When Ti2ZrVGe2 [P-4m2] is calculated with r2SCAN, the volume is 16.8 Å³ per atom.

In experiments on BaO2 (I4/mmm), the volume is 16.52 Å³/atom (diffraction). When barium peroxide [Immm] is calculated with MACE-MPA-0 (machine-learned potential), the volume is 18.7 Å³ per atom.

When Zr6AuSn [Pm-3] is calculated with LDA, the density of states within about 0.4 eV of the Fermi level is 0.882 states/eV per atom.

When LaMg2Zn2 [I4/mmm] (same cell size and shape as SrMg2Zn2) is calculated with LDA, the density of states within about 0.2 eV of the Fermi level is 0.909 states/eV per atom.

We ran PBEsol on InTaSe4 [P2/c] and found that its lattice constant a is 5.846 Å, its lattice constant b is 7.639 Å, its lattice constant c is 6.484 Å, its density is 7.028 g/cm³, its mean distance to the nearest neighbour is 2.560 Å and its β of the conventional cell is 93.54 °.

When TiPtSSe3 [Pm] is calculated with rVV10 (remark: without LO-TO splitting), the top optical phonon is 396 cm⁻¹.

We ran PET-OMat-S (machine-learned potential) on SrZnSi [P6_3/mmc] and found that its lowest optical phonon at the zone centre (negative if imaginary) is 84.14 cm⁻¹.

We ran MACE-MPA-0 (machine-learned potential) on MgCd2HgTe4 [P-42m] and found that its highest zone-centre vibration of the computed cell is 216.4 cm⁻¹ and its energy of mixing from MgCd3Te4 and MgHg3Te4 in the P-43m structure is 0.491 meV/atom.

When BiSc2AlN4 [Pmmm] is calculated with SevenNet-0 (machine-learned potential), the lowest optical phonon at the zone centre (negative if imaginary) is -298.5 cm⁻¹.

We ran rVV10 on AuGaSSe [Cm] and found that its density of states within about 0.2 eV of the Fermi level is 0.245 states/eV per atom.

We ran r2SCAN+D3(BJ) on NaLa2C3O9F [P-6m2] (remark: doubtful) and found that its hole mass (harmonic mean over directions) is 1.966 m_e.

We ran GLLB-SC on Zn2STe [P-4m2] (-1.6% uniaxial strain along [001]) and found that its computed smallest direct gap is 1.852 eV.

When ordered Sr0.2Ca0.8O [C2/m] is calculated with PBEsol, the bulk modulus is 109 GPa.

In the lab, unstrained LaAlO3 (R-3c) shows a refractive index of 2 (at 1240 nm, spectroscopic ellipsometry). When rhombohedral lanthanum aluminate (+0.8% (10-10) biaxial strain) is calculated with HSE06+BSE, the refractive index at 589 nm with excitons is 2.160.

When germanium carbide [R-3m] (+3% (10-10) biaxial strain) is calculated with HSE06, the computed smallest direct gap is 2.398 eV.

We ran MACE-MPA-0 (machine-learned potential) on Ni5Ge [C2/m] (remark: without LO-TO splitting) and found that its top optical phonon is 261 cm⁻¹.

When AuCuZn4 [C2/m] is calculated with PBEsol, the density of states within about 0.2 eV of the Fermi level is 0.234 states/eV per atom, the shear modulus (Hill average) is 31.56 GPa, the Young's modulus (Hill average) is 87.35 GPa, the Drude plasma energy (mean over directions) is 8.428 eV, the resistivity times mean free path, ρλ (mean over directions) is 9.112 10⁻¹⁶ Ω m² and the Poisson's ratio (Hill average) is 0.384.

When Cu3AgGe2Se2Te4 [P1] is calculated with PBEsol, the shear modulus (Hill average) is 18.90 GPa, the Young's modulus (Hill average) is 51.12 GPa, the highest zone-centre vibration of the computed cell is 231.4 cm⁻¹, the energy of mixing from Ag2GeSeTe2 and Cu2GeSeTe2 in the Cmc21 structure is 3.061 meV/atom, the Poisson's ratio (Hill average) is 0.352 and the longitudinal speed of sound in a polycrystal is 3.700 km/s.

We ran HSE12 on MgTaZn2 [Fm-3m] and found that its computed band gap is 0.00 eV.

When RbK2H2F [I4/mmm] (+0.75% (001) biaxial strain) is calculated with LAK, the volume is 22.2 Å³ per atom.

We ran AM05 on SrHfF6 [Fm-3m] and found that its mean electronic relative permittivity is 1.876, its long-wavelength refractive index (mean over directions) is 1.370 and its birefringence (extraordinary less ordinary index) is 0.000.

When InGa5P5Sb [P3m1] (+1.2% (0001) biaxial strain) is calculated with optB88-vdW, the volume is 24.0 Å³ per atom.

Experimentally, GeTe (R3m) has a highest zone-centre phonon of 140 cm⁻¹ (rhombohedral, A1 mode, Raman). We ran HSE06 on α-germanium telluride [R3m] (remark: without LO-TO splitting) and found that its top optical phonon is 156 cm⁻¹.

When Zn2MoO5 [C2] (at 6 GPa) is calculated with PBEsol, the computed smallest direct gap is 1.935 eV.